the Pt-Co-Ni compound PtCo4Ni3 (Pmm2) ((010) biaxial strain, ε = +2%) was studied in DFT-PBEsol, where its calculated band gap equals 0.00 eV.
disilicon hexabromide (SiBr3) (R-3) (at the lattice parameters of SiI3) was studied in HSE06+D3, where its calculated band gap equals 5.34 eV.
Within PBEsol+SOC, the cobalt chromium selenide CoCr2Se4 (C2/m) ((001) biaxial strain, ε = -1.5%) is found to have a calculated band gap of 0.00 eV.
the platinum cobalt silicide PtCo3Si8 (Cmmm) was studied in DFT-PBEsol, where its calculated band gap equals 0.00 eV.
Within GW (G0W0@r2SCAN), the copper silver zinc bromide CuAgZnBr4 (P1) (P1 chemical order, 50% hetero-pairs) is found to have a calculated band gap of 2.77 eV.
the iron titanium silicide FeTi2Si2 (C2/m) ((001) biaxial strain, ε = -3%) was studied in DFT-HSE06, where its calculated band gap equals 0.00 eV.
Within LAK, Mg4MnCd3S4Te4 (Cm) (+4.5% uniaxial strain parallel to [010]) is found to have a calculated band gap of 2.05 eV.
the Pd-Zn compound PdZn7 (Fm-3m) was studied in TPSS, where its calculated band gap equals 0.00 eV.
Within DFT-PBEsol, FeCoPtNi (Pmmm) (+0.5% uniaxial strain along [010]) is found to have a calculated band gap of 0.00 eV.
Within DFT-HSE06, B2Al3InN6 (P1) is found to have a calculated band gap of 4.15 eV.
Within DFT (LDA), the titanium tin carbide TiSn4C5 (P3m1) is found to have a calculated band gap of 0.92 eV.
Within DFT-PBEsol, willemite-II trisilicon tetranitride (I-43d) ((001) biaxial strain, ε = +1%) is found to have a calculated band gap of 3.85 eV. Experiment gives unstrained Si3N4 (amorphous) a band gap of 5.0 eV (298 K).
trifluorosilane (SiHF3) (P6_3) (external pressure of 2 GPa) was studied in HSE06+D3, where its calculated band gap equals 10.29 eV.
Within DFT (LDA), the copper nickel oxide CuNiO2 (I4_122) ((100) biaxial strain, ε = +1%) is found to have a calculated band gap of 0.00 eV. Experiment gives CuNiO2 (phase not stated) a band gap of 2.4 eV (sol-gel film, grain size 115 nm).
C14H8ClNO2 (P2_12_12_1) was studied in HSE06+D3(BJ) (remark: doubtful: the cell isn't fully relaxed), where its calculated band gap equals 2.84 eV.
dimagnesium silicate (Mg2SiO4) (P-3m1) (-0.75% uniaxial strain parallel to [1-100]) was studied in DFT-HSE06, where its calculated band gap equals 6.66 eV. When unstrained Mg2SiO4 (Pnma) is measured, the optical gap is 8.4 eV (optical absorption and reflectivity).
Within evGW@r2SCAN, Bi4Te4SeS (P2/m) (-1.5% uniaxial strain parallel to [010]) is found to have a calculated band gap of 0.76 eV.
Within DFT-HSE06, the Ru-Co-Cu-Al compound RuCoCuAl (P4mm) (shear strain of +3% between the [001] and [110] directions) is found to have a calculated band gap of 0.00 eV.
Within PBEsol0, SiGeO4 (Cmmm) is found to have a calculated band gap of 5.64 eV.
Within DFT-r2SCAN, Cd5MgSe4Te2 (P3m1) is found to have a calculated band gap of 0.67 eV.
Within HSEsol, Ga2SbNAs2 (P3m1) is found to have a calculated band gap of 0.00 eV.
Hf3TiSe5Te3 (P3m1) (under uniaxial strain of +2.4% in the [1-100] direction, other dimensions fixed) was studied in HSE06+D3(BJ), where its calculated band gap equals 0.00 eV.
Within DFT-PBEsol, Ga4AlAsP4 (Imm2) (shear strain of +6.75% between the [100] and [010] directions) is found to have a calculated band gap of 0.98 eV.
lanthanum iron oxide (LaFeO3) (Imma) ((001) biaxial strain, ε = -1.6%) was studied in DFT-HSE06 (remark: doubtful), where its calculated band gap equals 1.76 eV.
Within evGW@r2SCAN, C8H10BrNO (P-1) is found to have a calculated band gap of 6.31 eV.
Within DFT-r2SCAN, Y3IrAl3SnGe (P-6) (+1.5% uniaxial strain parallel to [11-20]) is found to have a calculated band gap of 0.00 eV.
Within WC, the Y-Ir-Ni compound Y2IrNi3 (R-3m) is found to have a calculated band gap of 0.00 eV.
CO2 (Pa-3) was studied in HSEsol, where its calculated band gap equals 8.50 eV.
Within GW (G0W0@r2SCAN), C20H12N4S4 (C2/c) is found to have a calculated band gap of 2.70 eV.
Within r2SCAN+D3(BJ), C3H6N8O (P2_1/c) is found to have a calculated band gap of 3.47 eV.
the zirconium nickel silicide ZrNiSi3 (Cmmm) (external pressure of 6 GPa) was studied in DFT-HSE06, where its calculated band gap equals 0.00 eV.
Within DFT-PBEsol, the Ti-Mn-In compound TiMn4In (F-43m) is found to have a calculated band gap of 0.00 eV.